DFT results

| compound | space group | case | method | remark | result | experiment |
|---|---|---|---|---|---|---|
| Hf5Ta4 | P-3m1 | - | SevenNet-0 (machine-learned potential) | - | Hill-averaged shear modulus G_H 11.60 GPa; VRH-averaged elastic modulus E 33.83 GPa; elastic constant C11 165.3 GPa; elastic constant C12 144.1 GPa; elastic constant C13 122.4 GPa; elastic constant C33 133.4 GPa | - |
| BGaIn2N4 | I-42m | - | PBEsol | - | formation enthalpy -0.21 eV/atom | - |
| Pt5SSe4Te5 | P3m1 | - | r2SCAN+D3(BJ) | - | formation enthalpy -0.41 eV/atom | - |
| BaGdGe2 | Cmcm | - | r2SCAN | - | mean atomic volume 28.5 Å³ per atom | - |
| Ba2HfOS3 | Immm | biaxially strained by +1% in the (001) plane | GW (G0W0 from r2SCAN) | - | computed minimum vertical band gap 3.136 eV | - |
| Si | C2/m | - | CHGNet 0.3.0 (machine-learned potential) | - | lowest zone-center optical phonon frequency (negative if imaginary) 124.7 cm-1 | - |
| Sn3U | P4/mmm | biaxially strained by +4.5% in the (110) plane | SevenNet-0 (machine-learned potential) | - | energy relative to the unstrained structure 28.98 meV/atom; direction-averaged in-plane stress σ_ip (positive for tension) 4.265 GPa | - |
| Pt7Ta6 | R-3m | - | PBEsol | - | mean atomic volume 16.3 Å³ per atom | - |
| Hg3S2Te3Zn2 | Cm | - | MACE-MPA-0 (machine-learned potential) | - | mean atomic volume 29.8 Å³ per atom | - |
| AgCNSe | Pnnm | +2.4% biaxial strain parallel to (010), zero out-of-plane strain | HSE06 | - | computed electronic band gap 3.05 eV | - |
| CdBe2S2Se | R3m | - | r2SCAN-L | - | formation enthalpy -0.81 eV/atom | - |
| Mo2S5SnTe | P3m1 | - | rev-vdW-DF2 | doubtful: the cell is unstable against strain in DFT | elastic constant C11 165.2 GPa; elastic constant C12 54.15 GPa; elastic constant C13 13.71 GPa; elastic constant C33 42.77 GPa; elastic constant C44 -37.53 GPa | - |
| CGd2N2O2 | P-3m1 | - | LDA+U | - | largest atomic spin magnetic moment 6.829 Bohr magnetons | - |
| PbSe3SnZn | Imm2 | - | r2SCAN-L | - | electronic density of states near the Fermi level (within about 0.2 eV) 0.055 states/eV per atom | - |
| epsilon-elemental iron | - | - | PBEsol | - | mean atomic volume 9.8 Å³ per atom | Fe (Im-3m): volume 11.78 Å³/atom (diffraction) |
| Al15Hf5La3O37 | Cc | - | HISS | doubtful: the cells may differ in a second way, such as a distortion that only some of them made, so their differences needn't come from the stated change | computed electronic band gap 6.57 eV | - |
| CuMg2Ni | Fm-3m | - | r2SCAN | - | mean atomic volume 14.4 Å³ per atom | - |
| K2NiF4-type dicalcium germanate | - | +1.5% biaxial strain parallel to (001), zero out-of-plane strain | revTPSS | - | hole conductivity effective mass (directional harmonic mean) 1.265 m_0; energy relative to the unstrained structure 3.265 meV/atom; direction-averaged in-plane stress σ_ip (positive for tension) 4.354 GPa | - |
| Al5Mn2Sc | I4/mmm | biaxially strained by +1.6% in the (001) plane | r2SCAN | - | mean atomic volume 15.8 Å³ per atom | - |
| HgPbSTe | R3m | - | SevenNet-0 (machine-learned potential) | - | bulk modulus B 28 GPa | - |
| tetradymite Bi2STe2 | - | - | r2SCAN+rVV10 | - | density 7.333 g/cm3; ⟨d_NN⟩ 3.019 Å; unit-cell parameter a 4.261 Å; cell length c 30.48 Å; mean bond length between the Bi site and its 6 nearest neighbours 3.022 Å | density 7.3 g/cm³ (tetradymite), a = 4.238, c = 29.589 Å (tetradymite) |
| CuHfLiSn4Zr | Pmm2 | - | AM05 | - | electronic density of states near the Fermi level (within about 0.2 eV) 0.478 states/eV per atom | - |
| AgCoCuIr | P3m1 | - | r2SCAN | - | electronic density of states near the Fermi level (within about 0.2 eV) 0.576 states/eV per atom; ⟨v_F⟩ 4.979 10⁵ m/s; spin polarization near the Fermi level -44.02 %; largest atomic spin magnetic moment 2.084 Bohr magnetons | - |
| InO6ScY2 | R-3 | - | MN15-L | - | conduction-band effective mass 0.45 m_0 | - |